First-principles data

formula & space group & system & lab value & method & remark & calculated bandgap [eV] \\
\hline
ZrNbV2Ge2 & No. 99 & - & - & r2SCAN+SOC & - & 0.00 \\
BaSrAg2Ga2 & No. 164 & - & - & r²SCAN & - & 0.00 \\
ordered Ga0.5Al0.5N & No. 156 & at p = 9 GPa & - & HSE06@PBE & - & 4.59 \\
IrCu4Al5 & No. 83 & - & - & GGA-PBEsol & - & 0.00 \\
In5NP3As & No. 44 & -2% uniaxial deformation along [100] & - & r²SCAN & doubtful: the gap is so narrow that the bands may be crossed or inverted & 0.05 \\
lutetium oxysulphide & No. 194 & at the lattice parameters of Sc2O2S & Lu2O2S (P-3m1): optical gap = 4.48 eV (at an unstated temperature, by diffuse reflectance, on a powder) & sX-LDA & - & 3.92 \\
NiAl & Pmmn & - & NiAl (CsCl structure, Pm-3m): band gap = 0 eV (metallic, no gap) & r²SCAN & - & 0.00 \\
HfZrMoIr & No. 99 & - & - & GGA-PBEsol & - & 0.00 \\
cubic perovskite CsHgF3 & No. 221 & -3.6% isotropic strain within the (111) plane & - & LDA & - & 0.56 \\
TiRhCuGa & No. 216 & +1.2% isotropic strain within the (111) plane & - & HSE & - & 0.00 \\
Ga3PAs2 & No. 44 & - & - & LDA & - & 0.92 \\
Li5HF4 & No. 166 & +3% isotropic strain within the (0001) plane & - & HSE & - & 6.43 \\
ordered Sn0.75Ge0.25O2 & No. 115 & -1% isotropic strain within the (110) plane & - & HSE & - & 2.92 \\
InHF2 & No. 12 & - & - & HISS & - & 3.46 \\
Pb2TeCl2 & No. 166 & - & - & DD-RSH-CAM & - & 2.65 \\
Cd2Si2P3As & No. 5 & - & - & evGW0@r2SCAN & - & 1.87 \\
LuScO2BrCl & No. 25 & - & - & r2SCAN+D3(BJ) & - & 4.04 \\
GeSi5 & No. 156 & - & - & TASK & - & 0.99 \\
CsCl-type RhZr & - & - & RhZr (phase not stated): band gap = 0 eV (a metal, no gap) & r2SCAN+SOC & - & 0.00 \\
rocksalt barium monotelluride & No. 225 & +1.5% biaxial strain parallel to (001), zero out-of-plane strain & - & GLLB-SC & - & 3.39 \\
ordered Hf0.25Ti0.75P & No. 221 & - & - & GGA-PBEsol & - & 0.00 \\
CdGa4P4Se & R3m & on the lattice of CdGa4As4Se & - & M08-SO & - & 3.25 \\
Hf3ZrCN3 & No. 71 & - & - & r2SCAN+SOC & - & 0.00 \\
HfTi2Mo & No. 71 & - & - & r²SCAN & - & 0.00 \\
MnPt2Ni2 & No. 12 & - & - & HSE & - & 0.00 \\
Mo2SSe2Te & No. 6 & -1% isotropic strain within the (001) plane & - & HSE06+D3 & - & 1.39 \\
ScInAl2N4 & No. 82 & - & - & HSE & - & 3.75 \\
LaAlSe2 & No. 4 & - & - & PBE0 & - & 1.22 \\
CrCu3As2 & P-4m2 & - & - & HSE & - & 0.00 \\
Mg4Al & No. 87 & - & - & r²SCAN & - & 0.00 \\
2H-WS2 & P63/mmc & +1.5% uniaxial strain along [11-20] & unstrained WS2 (P63/mmc): band gap = 1.35 eV (indirect) & DD-r2SCANH & - & 1.48 \\
InCdBiBr6 & P312 & - & - & r²SCAN & - & 2.66 \\